HSE06 predicts that a random solid solution of Zn0.875Mg0.125GeO3 (R-3) has a bandgap calculated with spin–orbit coupling (SOC) of 4.56 eV, a computed smallest direct gap of 4.82 eV and a computed band gap bowing parameter of 0.46 eV. HSE06 predicts that a random solid solution of Zn0.125Mg0.875Al2O4 (Fd-3m) has a bandgap calculated with spin–orbit coupling (SOC) of 6.93 eV and a computed band gap bowing parameter of 0.94 eV. HSE06 gives a random solid solution of AlRhO3 (R-3c) a bandgap calculated with spin–orbit coupling (SOC) of 3.34 eV. HSE06 gives a random solid solution of Cd0.75Zn0.25Se (P63mc) a bandgap calculated with spin–orbit coupling (SOC) of 1.62 eV and a computed band gap bowing parameter of 0.40 eV. HSE06 predicts that a random solid solution of Cu0.875Ag0.125AlS2 (I-42d) has a bandgap calculated with spin–orbit coupling (SOC) of 3.09 eV and a computed band gap bowing parameter of 0.51 eV. HSE06 predicts that a random solid solution of Mg0.625Zn0.375Se (P63mc) has a bandgap calculated with spin–orbit coupling (SOC) of 3.06 eV and a computed band gap bowing parameter of 0.30 eV. HSE06 gives a random solid solution of Ga1.25Al0.75Se3 (Cc) a bandgap calculated with spin–orbit coupling (SOC) of 2.35 eV and a computed band gap bowing parameter of 0.40 eV. HSE06 predicts that a random solid solution of Cu2CdSnTe3S (I-42m) has a bandgap calculated with spin–orbit coupling (SOC) of 0.61 eV, a computed band gap bowing parameter of 0.57 eV and a bowing parameter with spin-orbit coupling of 0.20 eV. r2SCAN+rVV10 predicts that Cu2Te2Se5 (C2/m) has a bandgap calculated with spin–orbit coupling (SOC) of 0.00 eV. HSE06 gives a random alloy of Al1.875Y0.125O3 (R-3c) a bandgap calculated with spin–orbit coupling (SOC) of 7.48 eV. r2SCAN+rVV10 predicts that Si2Te (Cmcm) has a bandgap calculated with spin–orbit coupling (SOC) of 0.00 eV. HSE06 predicts that a random solid solution of Pb0.636Mg0.364S (Fm-3m) has a bandgap calculated with spin–orbit coupling (SOC) of 1.43 eV. HSE06 predicts that a random solid solution of GaTe0.114Se0.886 (P63/mmc) has a bandgap calculated with spin–orbit coupling (SOC) of 1.78 eV and a computed band gap bowing parameter of 0.27 eV. HSE06 gives a random solid solution of Zn0.9Cd0.1Te (P63mc) a bandgap calculated with spin–orbit coupling (SOC) of 1.97 eV and a computed band gap bowing parameter of 0.38 eV. HSE06 predicts that a random solid solution of Ba0.375Sr0.625Cu2O2 (I41/amd) has a bandgap calculated with spin–orbit coupling (SOC) of 2.89 eV. HSE06 predicts that a random solid solution of Zn0.25Mg0.75GeO3 (R-3) has a bandgap calculated with spin–orbit coupling (SOC) of 5.38 eV. HSE06 gives a random alloy of Al0.246Ga0.754P (F-43m) a bandgap calculated with spin–orbit coupling (SOC) of 2.26 eV, a computed minimum direct band gap over the sampled k-points of 3.07 eV and a computed band gap bowing parameter of 0.06 eV. r2SCAN+rVV10 gives Ba3CuAu (C2/m) a bandgap calculated with spin–orbit coupling (SOC) of 0.00 eV. HSE06 gives a random alloy of InSb0.978N0.022 (F-43m) a bandgap calculated with spin–orbit coupling (SOC) of 0.00 eV, a computed band gap bowing parameter of 10.46 eV and a bowing parameter with spin-orbit coupling of 10.13 eV. HSE06 predicts that a random solid solution of WS1.778Se0.222 (P63/mmc) has a bandgap calculated with spin–orbit coupling (SOC) of 1.52 eV, a computed minimum direct band gap over the sampled k-points of 2.20 eV and a computed band gap bowing parameter of -0.02 eV. HSE06 predicts that a random alloy of Mg0.25Zn0.75WO4 (P2/c) has a bandgap calculated with spin–orbit coupling (SOC) of 4.51 eV, a computed smallest direct gap of 4.56 eV and a computed band gap bowing parameter of 0.13 eV. HSE06 predicts that a random alloy of Ba0.25Ca0.75WO4 (I41/a) has a bandgap calculated with spin–orbit coupling (SOC) of 5.80 eV and a computed band gap bowing parameter of 0.17 eV. In experiments on Ge0.25Sn0.75S (Pnma), the band gap is 1.27 eV (nanostructure, diffuse reflectance) and the smallest direct gap is 1.31 eV (nanostructure, diffuse reflectance). HSE06 gives a random solid solution of Ge0.25Sn0.75S (Pnma) a bandgap calculated with spin–orbit coupling (SOC) of 1.30 eV, a computed smallest direct gap of 1.67 eV and a computed band gap bowing parameter of 0.22 eV. HSE06 predicts that a random solid solution of BaSn0.7Zr0.3(PO4)2 (C2/m) has a bandgap calculated with spin–orbit coupling (SOC) of 6.07 eV, a computed smallest direct gap of 6.21 eV and a computed band gap bowing parameter of -0.26 eV. HSE06 gives a random solid solution of Cu2ZnSi0.125Sn0.875S4 (Pmn21) a bandgap calculated with spin–orbit coupling (SOC) of 1.35 eV and a computed band gap bowing parameter of 0.55 eV. r2SCAN+rVV10 gives TaNbSe (P4/nmm) a bandgap calculated with spin–orbit coupling (SOC) of 0.00 eV. HSE06 predicts that a random solid solution of La0.25Y0.75NbO4 (C2/c) has a bandgap calculated with spin–orbit coupling (SOC) of 5.26 eV, a computed smallest direct gap of 5.37 eV and a computed band gap bowing parameter of 0.10 eV. HSE06 gives a random solid solution of CdS0.75Se0.25 (P63mc) a bandgap calculated with spin–orbit coupling (SOC) of 1.97 eV, a computed band gap bowing parameter of 0.24 eV and a bowing parameter with spin-orbit coupling of 0.36 eV. HSE06 gives a random solid solution of CdTe0.886Se0.114 (F-43m) a bandgap calculated with spin–orbit coupling (SOC) of 1.26 eV and a computed band gap bowing parameter of 0.52 eV. HSE06 gives a random alloy of MgTi0.375Ge0.625O3 (R-3) a bandgap calculated with spin–orbit coupling (SOC) of 5.34 eV. Measurements on Ga0.5Al1.5O3 (alloy, R-3c) find a band gap of 7.88 eV (film, XPS energy-loss onset). HSE06 predicts that a random solid solution of Ga0.5Al1.5O3 (R-3c) has a bandgap calculated with spin–orbit coupling (SOC) of 6.81 eV, a computed smallest direct gap of 6.87 eV and a computed band gap bowing parameter of 2.66 eV. HSE06 predicts that a random solid solution of ZnSe0.364S0.636 (F-43m) has a bandgap calculated with spin–orbit coupling (SOC) of 2.86 eV, a computed band gap bowing parameter of 0.43 eV and a bowing parameter with spin-orbit coupling of 0.49 eV.